Simulation summary

Within RPBE, a (010)-oriented surface of AsCo2Sn (space group P21/c, no. 14) (remark: on (010), nearest to Co) is found to have a dissociative adsorption barrier of gas-phase H2 (RPBE) of 0.198 eV. A (110)-oriented surface of AsTiZr (space group I4/mmm, no. 139) was studied in r²SCAN, where its work function Φ equals 3.7 eV. A (40-1)-oriented surface of O5Sc2Sr2 (space group C2/m, no. 12) was studied in r²SCAN (remark: perhaps lowered by a distortion), where its γ_surf equals 0.9 J/m2. The (201) surface of Sc4As3S (space group Cmmm) was studied in r²SCAN, where its work function Φ equals 3.7 eV. Within G0W0 with the Bethe-Salpeter equation (from r2SCAN), Cs2GaF5 (space group P4/mmm) is found to have an energy of the lowest-lying direct excitonic state at the G₀W₀+BSE level of 8.58 eV and a calculated E_b of the optical-gap exciton of 1.61 eV. FeSc17Ir6O36 (space group P1) was studied in r²SCAN (remark: the magnetic order is undecided), where its largest atomic magnetic moment equals 3.81 μ_B, its saturation magnetic polarisation J_s equals 0.08 T and its FM stabilisation energy against the most favourable competing order equals 0.0 meV per magnetic atom. Within optB86b-vdW, ilmenite-type AsLiO3 (space group R-3, no. 148) is found to have a net magnetic moment μ of 0.0 μB per atom. Pb4(CO3)Cl6·H2O (space group P21/m, no. 11) was studied in HSE06, where its calculated energy gap equals 4.5 eV. BCeO5Si (space group P31, no. 144) was studied in r²SCAN, where its cell volume per atom equals 11 A^3/atom. Experiment gives it a volume of 11.32 Å³/atom (diffraction). CrSe3V (space group R-3, no. 148) was studied in r2SCAN+rVV10, where its largest atomic magnetic moment equals 2.95 μ_B, its saturation magnetic polarisation J_s equals 0.24 T, its absolute value of the spin polarization at E_F equals 100 % and its FM stabilisation energy against the most favourable competing order equals -11 meV per magnetic atom. F4LiSb (space group P213, no. 198) was studied in G0W0 from r2SCAN (with r2SCAN's spin-orbit coupling added), where its calculated lowest direct energy gap at the G0W0 level including spin–orbit interaction equals 8.60 eV and its calculated energy difference between the lowest direct and fundamental quasiparticle gaps (G₀W₀ including spin–orbit coupling) equals 0.07 eV. Within r2SCAN+D4, OS2Sb2 (space group P4/nmm, no. 129) is found to have a layer exfoliation energy of 27.8 meV/Å^2 and an exfoliation energy E_exf (dispersion term omitted) of 13.03 meV/Å^2. tetragonal BMn2 (space group I4/mcm, no. 140) was studied in r²SCAN, where its incompressibility equals 218 GPa. Within r²SCAN, LiAg14In (space group Amm2) is found to have a density ρ of 9.73 g/cm^3, a ΔE vs. competing phases of 11 meV atom⁻¹, a cohesive energy per atom of 2.80 eV atom⁻¹ and a D(E_F) of 0.26 per eV per atom. RaS3Ta (space group P63/mmc, no. 194) was studied in r2SCAN+rVV10, where its cell volume per atom equals 24 A^3/atom. Within learned potential, on a structure that it relaxed and DFT didn't, a (31-2)-oriented surface of Fe3Pd8 (space group C2/m, no. 12) (slab: large) is found to have an O adsorption energy from a machine-learned potential (geometry optimized with that potential, not DFT) of 0.086 eV. Within r²SCAN, a (116)-oriented surface of CdHg4Mg8S16Zn3 (space group I-4m2, no. 119) is found to have a γ_surf of 0.7 J/m2. Sr2Mg3Al (space group P63/mmc) was studied in r²SCAN, where its density ρ equals 2.62 g/cm^3, its ΔE vs. competing phases equals 20 meV atom⁻¹, its cohesive energy per atom equals 2.19 eV atom⁻¹ and its D(E_F) equals 0.59 per eV per atom. Within r²SCAN, the (001) surface of Ba3Sn2O7 (space group I4/mmm) is found to have a γ_surf of 0.5 J/m2. wurtsalt ZnZrN2 (space group P3m1) was studied in G0W0 from r2SCAN (with r2SCAN's spin-orbit coupling added), where its calculated energy difference between the lowest direct and fundamental quasiparticle gaps (G₀W₀ including spin–orbit coupling) equals 0.71 eV. F6GaMo (space group R-3, no. 148) was studied in r2SCAN+U, where its calculated energy gap equals 4.4 eV. Within r2SCAN+rVV10, the (110) surface of SrPb3S4 (space group Cmmm) is found to have a γ_surf of 0.5 J/m2. Within r²SCAN, orthorhombic perovskite CaIrO3 (remark: the magnetic order is undecided) is found to have a net magnetic moment μ of 0.2 μB per atom. In experiments on CaIrO3 (Cmcm), the saturation moment per atom is 0.008 μB (polycrystal, 5 K, SQUID magnetometry). C2Hf4Si (space group Cmcm, no. 63) was studied in r²SCAN, where its minimum plasma frequency over all directions equals 2.84 eV, its maximum plasma frequency over all directions equals 4.26 eV, its plasma frequency for light polarized along a equals 4.26 eV, its ħω_p,b equals 3.23 eV, its unscreened plasma frequency along c equals 2.84 eV and its rms group velocity of electrons at the Fermi energy equals 4.70 10⁵ m/s. AgAsCaO4 (space group Pnma, no. 62) was studied in r²SCAN, where its density ρ equals 4.61 g/cm^3, its ΔE vs. competing phases equals 6 meV atom⁻¹ and its cohesive energy per atom equals 4.57 eV atom⁻¹. Within HSE06, Cd2O4Si (space group Pnma, no. 62) is found to have a calculated minimum vertical gap between the valence and conduction bands of 3.35 eV. Within r²SCAN, the (110) surface of GdFe2GeC (space group Cmcm) is found to have a γ_surf of 1.9 J/m2. A (001)-oriented surface of AsCuGa2Te2 (space group I-4m2, no. 119) was studied in r²SCAN (remark: may be polar), where its γ_surf equals 1.0 J/m2. AuSb4Te7 (space group P-3m1, no. 164) was studied in r2SCAN+rVV10, where its density ρ equals 7.05 g/cm^3, its ΔE vs. competing phases equals 22 meV atom⁻¹, its cohesive energy per atom equals 2.81 eV atom⁻¹ and its D(E_F) equals 0.29 per eV per atom. The Na interstitial in MoO5Zr (space group C2/c, no. 15) was studied in the study of a defect (r2SCAN, against HSE06's band edges, with one trapped carrier's self-interaction removed), where its defect formation energy at mid-gap under the most favorable growth conditions equals -0.39 eV and its energy to form the interstitial from its elemental reservoir at a mid-gap Fermi level equals -3.44 eV. A (110)-oriented surface of B4Ca2CoRu3 (space group C2, no. 5) (slab: large) was studied in RPBE, where its DFT (RPBE) adsorption energy for H* equals -0.79 eV, its RPBE adsorption energy of CO equals -2.336 eV and its RPBE ΔΔE_ads (H − CO) equals 1.54 eV. Within r²SCAN, Sc5Se4Te (space group Immm, no. 71) is found to have a density ρ of 5.19 g/cm^3, a ΔE vs. competing phases of 74 meV atom⁻¹, a cohesive energy per atom of 4.92 eV atom⁻¹ and a D(E_F) of 0.64 per eV per atom.